Calculated properties

| formula | symmetry | system | method | remark | calculated smallest direct gap [eV] | lab value |
|---|---|---|---|---|---|---|
| CaBr2 | - | (001) film, about 11 Å thick, with Sr for the outermost Ca | HSE | - | 5.088 | - |
| GaAlSbAs | R3m | (11-20) surface, 4.2-Å-thick slab | r²SCAN | - | 1.873 | - |
| Bi2O2S | I4/mmm | (101) surface, 3.7 Å film | GGA-PBE | - | 2.233 | - |
| diaspore (HAlO2) | Pnma | (110) surface, 4.1 Å film | HSE | - | 5.637 | - |
| ilmenite-type zinc metatitanate | R-3 | (0001) surface, 4.6-Å-thick slab | HSEsol | - | 4.853 | bulk ZnTiO3 (R-3): band gap 3.1 eV |
| GeO2 | - | (001) film, about 11 Å thick, with S for the outermost O | PBE0@PBE | - | 3.558 | - |
| Zr2Rh2BiSb | R3m | - | HSE06@PBE | - | 1.930 | - |
| PbSiGe2 | P3m1 | (11-20) surface, 4.2-Å-thick slab | GGA-PBEsol | - | 0.416 | - |
| NaAlAsI | Fmmm | (110) surface, 14.7-Å-thick slab | GGA-PBE | - | 0.691 | - |
| Sn3ZnO4 | Pmm2 | - | LDA | - | 1.673 | - |
| HfO2 | C2/m | (100) surface, 18.9 Å film | PBE0@PBE | - | 6.127 | bulk HfO2 (phase not stated): smallest direct gap 5.9 eV |
| antifluorite lithium oxide | - | (111) surface, 7.9-Å-thick slab | GGA-PBEsol | - | 3.026 | - |
| MgZn2O3 | - | (010) film, ~15 Å thick ({110} of the parent cubic lattice), outermost Zn replaced by Cd | HSE | - | 2.305 | - |
| CdZn2SeTe2 | P3m1 | (11-20) surface, 8.5-Å-thick slab | HSE | - | 2.521 | - |
| chalcopyrite MgSnAs2 | - | - | HSE | - | 1.077 | - |
| HZO (HfZrO4) | - | (001) film, film thickness ca. 8 Å, Miller indices {101} in the underlying tetragonal lattice, Se substitution at the outermost O positions | HSE06@PBE | - | 2.638 | - |
| MgZnSe2 | - | (11-20) film, ≈8-Å-thick layer | GLLB-SC | - | 4.313 | - |
| anatase titanium dioxide | I41/amd | (110) surface, 6.7-Å-thick slab | HSE | - | 3.674 | bulk TiO2 (anatase, I41/amd): smallest direct gap 3.5 eV |
| LiSbTe2 | P-421m | (100) surface, 11.0-Å-thick slab | r²SCAN | doubtful: the cell's symmetry or starting geometry may have kept it from a lower structure | 0.684 | - |
| α-cristobalite silica | - | (001) surface, 7.1-Å-thick slab | GGA-PBE | - | 3.552 | bulk SiO2 (P42/mnm): optical gap 8.75 eV (single crystal, 290 K, optical absorption threshold) |
| cubic rubidium borohydride | F-43m | (001) surface, 13.9-Å-thick slab | HSE | - | 6.735 | - |
| CdZnSSe | P3m1 | (11-20) surface, 8.2-Å-thick slab | PBE0@PBE | - | 3.524 | Cd0.5Zn0.5S0.5Se0.5 (wurtzite, P63mc): band gap 2.43 eV (film, 300 K, optical transmission) |
| AlIn5N6 | P31m | - | HSE06@PBE | - | 1.075 | - |
| Al4PAs2Sb | P3m1 | (11-20) surface, 4.1-Å-thick slab | vdW-DF-cx | - | 2.063 | - |
| Li3PS4 | I-42m | (100) surface, 11.1 Å film | PBE0@PBE | - | 4.241 | - |
| WS2 | P63/mmc | sheet, 2 layers | rev-vdW-DF2 | - | 1.905 | bulk WS2 (P63/mmc): smallest direct gap 1.97 eV (spectroscopic ellipsometry) |
| HfSSe | P-3m1 | - | PBE0@PBE | - | 3.166 | - |
| CuPt-type InGaP2 | - | (11-20) surface, 6.1-Å-thick slab | GGA-PBE | - | 0.820 | bulk Ga0.5In0.5P (CuPt-ordered, R3m): band gap 1.85 eV (298 K, ordered alloy, smallest gap observed) |
| GeSi2N4 | P21/m | - | HSE06@PBE | - | 5.369 | - |
| WSSe | R3m | sheet, 4-layer-thick film | rSCAN | doubtful: the gap is so narrow that the bands may be crossed or inverted | 0.229 | WSSe (alloy, P63/mmc): optical gap 1.77 eV (1 layer, micro-photoluminescence peak) |
| CdZn4Se5 | I-4m2 | (100) surface, 4.0 Å film | LDA | - | 2.053 | Cd0.2Zn0.8Se (alloy, zincblende, F-43m): band gap 2.37 eV (film, 300 K, spectroscopic ellipsometry) |
| NaReO4 | I41/a | (001) surface, 11.5 Å film | HSE06@PBE | - | 5.171 | - |